matlockite (PbFCl) (space group P4/nmm) by HSE06@PBE => calculated smallest direct gap 4.526 eV; vs lab value: band gap 5.2 eV (single crystal, reflection spectroscopy)
InCoTeSe (space group P3m1, No. 156) by PET-OMat-S (machine-learned potential) (remark: without LO-TO splitting) => highest zone-center phonon 222 cm⁻¹
trigonal tellurium, +1.6% biaxial strain in (0001), no Poisson relaxation by PET-MAD-S 1.6+D3(BJ) (machine-learned potential) (remark: without LO-TO splitting) => highest zone-center phonon 137 cm⁻¹; vs lab value: unstrained Te (P3221): highest zone-centre phonon 141 cm⁻¹ (Raman at room temperature)
Hf$_{4}$CrN$_{5}$ (space group I4/m, No. 87) by DFT (r2SCAN) => density 12.45 g/cm³, mean distance to the nearest neighbour 2.197 Å, lattice constant a 7.050 Å, lattice constant c 4.487 Å, mean distance from the Hf site to its 6 nearest neighbours 2.242 Å
Ni$_{2}$GeSi (space group Pmc2$_{1}$, No. 26) by DFT (PBEsol) => density of states at the Fermi level 0.281 states/eV per atom
Ca3Cu2O4Cl2 (space group I4/mmm), -0.5% biaxial strain in the (001) plane by MACE-MPA-0 (machine-learned potential) => volume 15 Å³ per atom
cubic diamond (carbon), (001) in-plane biaxial strain of +3% by DFT (PBE) => calculated smallest direct gap 4.869 eV; vs lab value: unstrained C (diamond, Fd-3m): smallest direct gap 7.5 eV (approximate)
Fe2Ga2SiO8 (space group C2/m) by DFT (r2SCAN) => largest spin moment on one atom 4.150 μB